Simulation summary

formula, space group, measured, theory, volume [Å³/atom]
NaCr3V2S8, Cm, -, r2SCAN meta-GGA, 18
hexagonal EuMg₂, P6₃/mmc, volume = 30.40 Å³/atom (diffraction), DFT (PBE), 29
YTi2Te4, C2/m, -, r2SCAN meta-GGA, 29
K2WTcO6, Fm-3m, -, r2SCAN+rVV10, 12
tetragonal AgBiOTe, P4/nmm, -, r2SCAN+rVV10, 21
orthorhombic CsBe₂GeAs₃, Ama2, -, r2SCAN meta-GGA, 22
rhombohedral Ta₂Os₂Ga, R-3m, -, r2SCAN meta-GGA, 15
tetragonal BeCdSi₂P₄, I-4, -, DFT (PBE), 19